Compound; Symmetry; Case; lab value; Functional; Calculated lowest direct bandgap [eV]
InGa3O6; R3; +2% biaxial strain in the (0001) plane; In0.5Ga1.5O3 (alloy, monoclinic beta-Ga2O3 type (dominant), C2/m): band gap = 4.55 eV (film); DFT-PBEsol; 2.010